crystal; space group; system; functional; result; experiment
(001) CaLa₂Te₄ surface; I-42d, no. 122; -; r2SCAN+rVV10; surface energy 0.68 J/m²; -
HfIr₂; Cmmm, no. 65; -; r²SCAN; bulk modulus 264 GPa; -
H-LaBO3; P21/m; (11-1) surface; r²SCAN; surface energy 0.64 J/m²; -
BiGaTeO6; P312; -; r²SCAN; "density 7.21 g/cm³; energy above competing phases -19 meV/atom; cohesive energy 4.20 eV/atom"; -
Ge₃Rh₅; Pbam, no. 55; -; r²SCAN; "ratio of the second-greatest to the greatest of the three principal plasma energies 0.94; share of sunlight that a flat surface absorbs 43 %; transmittance of daylight through a film 10 nm thick 20 %; plasmonic quality −ε1/ε2 at 250 nm 0.00; reflectance at 250 nm 38 %; contrast of the reflectance between polarisations at 250 nm 8 points"; -
KNaSe; Pnma, no. 62; -; r2SCAN+rVV10; volume 27.4 Å³ per atom; volume = 28.00 Å³/atom (diffraction)
Ta2Ga4C5; R-3m; (0001) surface; r²SCAN; work function 3.36 eV; -
(100) Cd₃Pd₅ surface; I4/mmm, no. 139; -; r2SCAN+rVV10; work function 4.58 eV; -
(103) AlErMn surface; Imma, no. 74; -; r²SCAN; surface energy 1.48 J/m²; -
LaN₂P; C2/c, no. 15; -; r²SCAN; "density 4.69 g/cm³; energy above competing phases 203 meV/atom; cohesive energy 5.39 eV/atom"; -
Sc2BiTe; Pbcm; -; r2SCAN+rVV10; formation energy -1.13 eV per atom; -
PbSb2O6-type SrSb2O6; P-31m; -; r²SCAN; computed least direct gap 4.03 eV; -
CaCu3Sn4O12; Im-3; -; r2SCAN+U; "density 6.62 g/cm³; energy above competing phases 21 meV/atom"; -
La₂O₅Sn; Pnma, no. 62; -; r²SCAN; volume 15.5 Å³ per atom; -
(103) CaGe₂Ni₂ surface; I4/mmm, no. 139; non-spin-polarized; r²SCAN; work function 3.95 eV; -
HfO₅Sc₂; Pnma, no. 62; -; HSE06; computed least direct gap 4.40 eV; -